| Formula | Symmetry | Case | Method | Remark | Highest Γ-point phonon frequency [cm⁻¹] | expt. |
|---|---|---|---|---|---|---|
| magnesium iridium antimonide (Mg2Ir3Sb) | P-3m1, #164 | - | DFT-HSE06 | without LO-TO splitting | 333 | - |
| delta-AuSn | P6_3/mmc, #194 | +1% strain along [0001], no Poisson relaxation | GAM | without LO-TO splitting | 116 | - |
| Nb-Al compound NbAl2 | Cmmm, #65 | - | DFT-PBEsol | without LO-TO splitting | 382 | - |
| rutile VO2 | P42/mnm | - | N12 | without LO-TO splitting | 694 | VO2 (low-temperature phase, P21/c): highest zone-centre phonon = 710 cm⁻¹ (infrared-active, E perpendicular to a_m, infrared spectroscopy) |
| Sc6WO12 | R-3 | +3.6% shear strain between [1-100] and [0001] | DFT-r2SCAN | without LO-TO splitting | 842 | - |
| Mg-Bi compound Mg4Bi | P-3m1, #164 | - | PET-OMat-S (machine-learned potential) | without LO-TO splitting | 284 | - |
| Ti-Zn compound Ti4Zn | I4/mmm, #139 | +2.4% biaxial strain parallel to (100), zero out-of-plane strain | DFT-PBEsol | without LO-TO splitting | 232 | - |
| gallium aluminum phosphide (Ga2Al3P5) | C2, #5 | - | DFT-r2SCAN | without LO-TO splitting | 446 | - |
| InAl3P2Sb2 | R3m, #160 | ε_biax = +1% in the (0001) plane | DFT-r2SCAN | without LO-TO splitting | 431 | - |
| dinickel boride | I4/mcm, #140 | ε_biax = +2% in the (001) plane | DFT-HSE06 | without LO-TO splitting | 424 | - |
| Y3InS6 | R3 | - | MACE-MPA-0 (machine-learned potential) | without LO-TO splitting | 314 | - |
| Ba4SrAu2S7O | Cm, #8 | ε_biax = +3% in the (100) plane | DFT-HSE06 | without LO-TO splitting | 508 | - |
| tin chloride (SnCl3) | C2/m, #12 | - | PET-OMAD-S+D3(BJ) (machine-learned potential) | without LO-TO splitting | 375 | - |
| indium monosulfide | Fmm2, #42 | - | vdW-DF3-opt2 | without LO-TO splitting | 285 | InS (Pnnm): highest zone-centre phonon = 317.6 cm⁻¹ (single crystal, 300 K, Raman scattering) |
| indium bismuth oxide (InBiO4) | Cmmm, #65 | - | PET-OMAD-S (machine-learned potential) | without LO-TO splitting | 646 | - |
| Ag2HgSiSe2Te2 | Fmm2, #42 | - | PET-OMAD-S (machine-learned potential) | without LO-TO splitting | 366 | - |
| V4InSnC2 | P-6m2 | - | DFT-PBEsol | without LO-TO splitting | 690 | - |
| scandium indium selenide (ScInSe3) | P2_1/m, #11 | - | DFT-r2SCAN | without LO-TO splitting | 286 | - |
| Sr-La-Ag-Al compound SrLaAgAl | F-43m, #216 | - | DFT-PBEsol | without LO-TO splitting | 192 | - |
| Fr3Cs3H2Br4 | C2/m, #12 | - | DFT-r2SCAN | without LO-TO splitting | 528 | - |
| Sr-Ga-Bi compound SrGa2Bi | P4/mmm, #123 | keeping the SrSn2Bi lattice | vdW-DF3-opt1 | without LO-TO splitting | 125 | - |
| Li2InAlSeS3 | P1, #1 | ε_biax = -1.6% in the (001) plane | DFT-HSE06 | without LO-TO splitting | 432 | - |
| Ti3FeRh2 | P4/mmm | - | DFT-PBEsol | without LO-TO splitting | 305 | - |
| GaGeP | P3m1 | - | DFT-PBEsol | without LO-TO splitting | 369 | - |
| 3R-molybdenum diselenide | R3m, #160 | +0.5% axial strain in the [1-100] direction | GFN1-xTB (tight binding) | without LO-TO splitting | 289 | MoSe2 (monolayer, P63/mmc): highest zone-centre phonon = 355.1 cm⁻¹ (monolayer, 4 K, near-resonant Raman) |
| Ta-Zn-Ga-Mg compound TaZnGaMg | I-4m2, #119 | - | DFT-PBEsol | without LO-TO splitting | 314 | - |
| In2SbTe | P4/mmm, #123 | - | WC | without LO-TO splitting | 135 | - |
| HfZrS3Te | P3m1, #156 | - | rVV10 | without LO-TO splitting | 312 | - |
| Pd-Cu-Sn compound Pd3CuSn2 | P4/mmm, #123 | - | HSE12s | without LO-TO splitting | 170 | - |
| Nb-Cu compound NbCu | P4/mmm, #123 | - | DFT (LDA) | without LO-TO splitting | 244 | - |
| barium titanium tin oxide (Ba2TiSnO6) | Fm-3m, #225 | 3 GPa | DFT-r2SCAN | without LO-TO splitting | 778 | - |
| V-Fe-Ir-Pt compound VFeIrPt | Pmmm, #47 | - | DFT-r2SCAN | doubtful; without LO-TO splitting | 220 | - |